compound  symmetry  case  method  remark  result  measured
cubic SrTiO3  -  biaxial ε_∥ = -0.75%, (111) plane  GW (G₀W₀@PBE)  -  calculated smallest direct gap 3.653 eV  unstrained SrTiO3 (perovskite, Pm-3m): smallest direct gap 3.75 eV (ellipsometry)
Ti2WN3  I4/mmm  -  PBEsol  -  formation energy -1.33 eV/atom  -
YScAlN3  Imm2, No. 44  -  PBEsol0  -  calculated smallest direct gap 2.920 eV  -
WSe3  P4/ncc, No. 130  -  LDA  -  calculated band gap 0.24 eV  -
Ge2HfTiO6  Fm-3m  -  LDA  doubtful  hole mass (harmonic mean over directions) 1.515 m_e  -
In3Al4P3As4  R3m, No. 160  biaxial ε_∥ = +1.6%, (0001) plane  GFN1-xTB (tight binding)  -  volume 23.9 Å³/atom  -
Fe4GeSi3  R3, No. 146  biaxial ε_∥ = +1%, (0001) plane  PBEsol  -  lattice constant a 6.340 Å; lattice constant c 7.709 Å; density 7.059 g/cm³; mean distance to the nearest neighbour 2.290 Å; shortest distance from Ge to its first shell of neighbours 2.302 Å; longest distance from Ge to its first shell of neighbours 2.795 Å  -
InAl2As3  P3m1  -  PBE0@PBE  -  calculated band gap 2.20 eV  -